When Cs2UO4 (space group Cmmm) (+2% uniaxial strain along [100]) is calculated with PET-OMat-S (machine-learned potential), the volume is 28 Å³ per atom.
When unstrained BaCoO2 (P3121) is measured, the volume is 16.62 Å³/atom (diffraction). When BaCoO2 (space group Cmme, No. 67) (under biaxial strain of +1.5% in the (010) plane) is calculated with rigid-ion Morse (force field), the volume is 16 Å³ per atom.